With GGA-PBE, we obtain for CaY2As2 (P4/mbm) a volume of 24.6 Å³ per atom.

Calculations on cubic double perovskite lanthanum cobalt manganite with GGA-PBE yield a volume of 11.4 Å³ per atom.

With r²SCAN+rVV10, we obtain for defect chalcopyrite CdGa2S4 (I-4) a volume of 22.4 Å³ per atom. When it is measured, the volume is 22.37 Å³/atom (diffraction).

Calculations on Ba$_2$AgRuO$_5$ (P4/mmm) with r²SCAN yield a volume of 15.3 Å³ per atom.

Calculations on ScB$_3$O$_6$ (C2) with r²SCAN yield a volume of 11.5 Å³ per atom.

Calculations on Ca$_2$BeReN$_4$ (I$\bar{4}$) with r²SCAN+rVV10 yield a volume of 12.5 Å³ per atom.

Calculations on Bi2HgTe3 (P-3m1) with r²SCAN+rVV10 yield a volume of 33.1 Å³ per atom.

Calculations on calcium azide (Fddd) with r²SCAN+rVV10 yield a volume of 12.9 Å³ per atom.

With r²SCAN+U, we obtain for MnNbWO$_6$ (P4$_2$nm) a volume of 11.7 Å³ per atom.

With r²SCAN+U, we obtain for Cs$_2$MgFeO$_4$ (I$\bar{4}$) a volume of 18.2 Å³ per atom.

With r²SCAN, we obtain for Fe$_2$NiPd$_2$Pt$_3$ (Pmmm) a volume of 14.0 Å³ per atom.

Calculations on Ba$_2$Ni$_2$O$_5$ (Amm2) with r²SCAN+U yield a volume of 14.7 Å³ per atom.

Calculations on hydrogen fluoride (Cmcm) with r²SCAN+rVV10 yield a volume of 8.3 Å³ per atom.

With HSE, we obtain for NiFeO(PO$_4$) (C2/c) a volume of 10.9 Å³ per atom. Experimentally, NiFeO(PO4) (Pnma) has a volume of 10.75 Å³/atom (diffraction).

With r²SCAN, we obtain for Rh$_2$CrGe (I4/mmm) a volume of 13.6 Å³ per atom.

With r²SCAN, we obtain for CaPtGa (Pnma) a volume of 19.8 Å³ per atom. Experimentally, CaPtGa (Pnma) has a volume of 20.14 Å³/atom (diffraction).

Calculations on ScNbMn$_2$Ge$_2$ (Pmn2$_1$) with GGA-PBE yield a volume of 15.8 Å³ per atom.

With HSE06+D3, we obtain for NaAuCO$_3$ (Cmmm) a volume of 12.5 Å³ per atom.

With r²SCAN+D4, we obtain for B$_4$H$_4$S$_6$ (P$\bar{1}$) a volume of 17.4 Å³ per atom.

With r²SCAN, we obtain for LiCuO$_2$ (P3m1) a volume of 8.8 Å³ per atom.

With r²SCAN, we obtain for CaLuRh$_3$Si (R3m) (no spin) a volume of 16.8 Å³ per atom.

With r²SCAN, we obtain for CeIrGe (Pnma) a volume of 19.6 Å³ per atom. Measurements on CeIrGe (Pnma) find a volume of 19.52 Å³/atom (diffraction).

With r²SCAN, we obtain for GdAg$_2$Cd$_4$ (I4/mmm) a volume of 21.2 Å³ per atom.

With r²SCAN, we obtain for Ca$_5$IrZn$_4$ (P$\bar{1}$) a volume of 25.4 Å³ per atom.